DFT results

ZrMoP [P-62m]; PBE; volume: 16 Å^3/atom
Sr2GaNbO6 [I4/m]; r2SCANh; volume: 12 Å^3/atom
NaAuTe [Pnma]; r2SCAN+rVV10; volume: 27 Å^3/atom; vs experimental value: NaAuTe (P63/mmc): volume = 25.54 Å³/atom (diffraction)
RhIrO4 [Pmn2_1]; r2SCAN; volume: 10 Å^3/atom
V2OsBe3 [P63/mmc]; r2SCAN; volume: 11 Å^3/atom
Rb4HfBi2S [Pm]; r2SCAN+rVV10; volume: 41 Å^3/atom
CsPtBr3 [C2/m]; r2SCAN+rVV10; volume: 35 Å^3/atom
Mg3TeF4 [P-4m2]; r2SCAN+rVV10; volume: 17 Å^3/atom
Mg6SbP2 [Immm]; r2SCAN; volume: 23 Å^3/atom
CuAuCl4 [C2/c]; optB86b-vdW; volume: 25 Å^3/atom
CaAl2O(BO3)2 [R32]; PBEsol; volume: 13 Å^3/atom
PaRu2P2 [P-3m1]; r2SCAN; volume: 17 Å^3/atom